iron aluminum vanadium oxide (FeAlV$_{2}$O$_{8}$) (space group No. 2) / HSE06, on the structure from r²SCAN+U / electronic permittivity 4.92
SrAc$_{2}$Si$_{2}$O$_{8}$ (space group No. 166) / r2SCAN / electronic permittivity 3.57
columbite nickel niobate / HSE06, on the structure from r²SCAN+U / electronic permittivity 4.97
BaWO$_{3}$F$_{2}$ (space group No. 40) / HSE06 / electronic permittivity 2.87 / lowest optical vibration at Γ 22 cm⁻¹ / highest vibration at Γ, with the longitudinal shift 990 cm⁻¹
SrMn(CO$_{3}$)$_{2}$ (space group No. 2) / HSE06, on the structure from r²SCAN+U / electronic permittivity 2.75
Zn$_{2}$IBr$_{5}$ (space group No. 5) / r²SCANh / electronic permittivity 3.38 / lowest optical vibration at Γ 33 cm⁻¹ / highest vibration at Γ, with the longitudinal shift 238 cm⁻¹
Sr2TiGeO6 (space group Fm-3m) / PBE0 / electronic permittivity 4.37 / lowest optical vibration at Γ 84 cm⁻¹ / highest vibration at Γ, with the longitudinal shift 845 cm⁻¹
calcium hafnium oxide (Ca$_{2}$Hf$_{3}$O$_{8}$) (space group No. 12) / PBE0 / electronic permittivity 3.39 / lowest optical vibration at Γ 91 cm⁻¹ / highest vibration at Γ, with the longitudinal shift 682 cm⁻¹
boron nitride (space group No. 216) / r2SCAN / electronic permittivity 4.45 / lowest optical vibration at Γ 1044 cm⁻¹ / highest vibration at Γ, with the longitudinal shift 1302 cm⁻¹ [lab value: electronic permittivity = 4.46]
Sr$_{2}$HfZrSe$_{2}$S$_{4}$ (space group No. 14) / r²SCANh / electronic permittivity 7.58 / lowest optical vibration at Γ 30 cm⁻¹ / highest vibration at Γ, with the longitudinal shift 396 cm⁻¹
Cs$_{2}$Tl$_{8}$Al$_{10}$HfGe$_{9}$O$_{40}$ (space group No. 1) / HSE06 / electronic permittivity 2.66 / lowest optical vibration at Γ 17 cm⁻¹ / highest vibration at Γ, with the longitudinal shift 978 cm⁻¹
gadolinium metaborate (space group No. 12) / HSE06, on the structure from r²SCAN / electronic permittivity 2.73
actinium arsenide (AcAs) (space group No. 225) / HSE06 / electronic permittivity 12.65 / lowest optical vibration at Γ 103 cm⁻¹ / highest vibration at Γ, with the longitudinal shift 178 cm⁻¹
TiV2O7 (space group C2) / r²SCAN+U / electronic permittivity 4.78 / lowest optical vibration 103 cm⁻¹ / highest vibration at Γ, with the longitudinal shift 1039 cm⁻¹ / largest principal refractive index 2.33 / largest principal Born charge of Ti 8.67 e
perovskite MnVO$_{3}$ / HSE06, on the structure from r²SCAN+U / electronic permittivity 6.69
scandium niobium oxide (ScNb$_{3}$O$_{6}$) (space group No. 189) / HSE06 / electronic permittivity 8.70 / lowest optical vibration at Γ 225 cm⁻¹ / highest vibration at Γ, with the longitudinal shift 745 cm⁻¹
sodium tetraborate (space group No. 110) / r2SCAN / electronic permittivity 2.41 / lowest optical vibration at Γ 55 cm⁻¹ / highest vibration at Γ, with the longitudinal shift 1476 cm⁻¹ / mean frequency of the polar vibrations 162 cm⁻¹
Sr2Ga2O5 (space group Pbca) / r²SCANh / electronic permittivity 3.23 / lowest optical vibration at Γ 54 cm⁻¹ / highest vibration at Γ, with the longitudinal shift 769 cm⁻¹
bismuth dioxide (space group No. 15) / r2SCAN / electronic permittivity 6.29 / lowest optical vibration 56 cm⁻¹ / highest vibration at Γ, with the longitudinal shift 656 cm⁻¹ / lowest polar vibration 58 cm⁻¹ / width of negative permittivity between 30 and 330 cm⁻¹ 1 cm⁻¹
CrTaO4 (space group P-421m) / PBEsol+U / electronic permittivity 6.09 / lowest optical vibration at Γ 133 cm⁻¹ / highest vibration at Γ, with the longitudinal shift 847 cm⁻¹ / lowest polar vibration 133 cm⁻¹ / static birefringence 0.9
Ag$_{2}$AlBSe$_{4}$ (space group No. 82) / r2SCAN / electronic permittivity 7.02 / lowest optical vibration at Γ 25 cm⁻¹ / highest vibration at Γ, with the longitudinal shift 554 cm⁻¹ / mean frequency of the polar vibrations 75 cm⁻¹
Li5Ti4Nb5SiO25 (space group P1) / r2SCAN / electronic permittivity 4.75 / lowest optical vibration 68 cm⁻¹ / highest vibration at Γ, with the longitudinal shift 1054 cm⁻¹ / largest principal refractive index 2.19 / largest principal Born charge of Nb 8.64 e
Na$_{2}$BiTi$_{2}$TaO$_{3}$F$_{12}$ (space group No. 9) / r²SCANh / electronic permittivity 2.72 / lowest optical vibration at Γ 31 cm⁻¹ / highest vibration at Γ, with the longitudinal shift 957 cm⁻¹
BeAl$_{3}$As$_{3}$Te (space group No. 31) / HSEsol / electronic permittivity 8.05 / lowest optical vibration at Γ 67 cm⁻¹ / highest vibration at Γ, with the longitudinal shift 533 cm⁻¹
BaNbO$_{2}$N (space group No. 144) / r²SCANh / electronic permittivity 5.78 / lowest optical vibration at Γ 101 cm⁻¹ / highest vibration at Γ, with the longitudinal shift 952 cm⁻¹
Ba3BiFeTi3O12 (space group R3m) / PBEsol+U / electronic permittivity 6.23 / lowest optical vibration at Γ 60 cm⁻¹ / highest vibration at Γ, with the longitudinal shift 764 cm⁻¹ / mean frequency of the polar vibrations 132 cm⁻¹
CuB₃P₂S₂ (space group P-4m2, No. 115) / HSE06 / electronic permittivity 7.58 / lowest optical vibration at Γ 106 cm⁻¹ / highest vibration at Γ, with the longitudinal shift 824 cm⁻¹
gallium molybdenum oxide (Ga$_{2}$MoO$_{6}$) (space group No. 136) / r2SCAN / electronic permittivity 5.99 / lowest optical vibration at Γ 25 cm⁻¹ / highest vibration at Γ, with the longitudinal shift 842 cm⁻¹ / mean frequency of the polar vibrations 48 cm⁻¹
Sc$_{3}$Ge$_{2}$SbTe$_{8}$ (space group No. 8) / r2SCAN / electronic permittivity 16.78
bismuth vanadium telluride (Bi$_{2}$VTe$_{4}$) (space group No. 166) / PBEsol+U, on the structure from r²SCAN+rVV10 / electronic permittivity 21.21
Sr$_{2}$TiTa$_{2}$WO$_{12}$ (space group No. 143) / HSE06 / electronic permittivity 3.67 / lowest optical vibration at Γ 35 cm⁻¹ / highest vibration at Γ, with the longitudinal shift 856 cm⁻¹
SnBrF (space group No. 19) / r2SCAN / electronic permittivity 4.02 / lowest optical vibration at Γ 22 cm⁻¹ / highest vibration at Γ, with the longitudinal shift 393 cm⁻¹ / mean frequency of the polar vibrations 65 cm⁻¹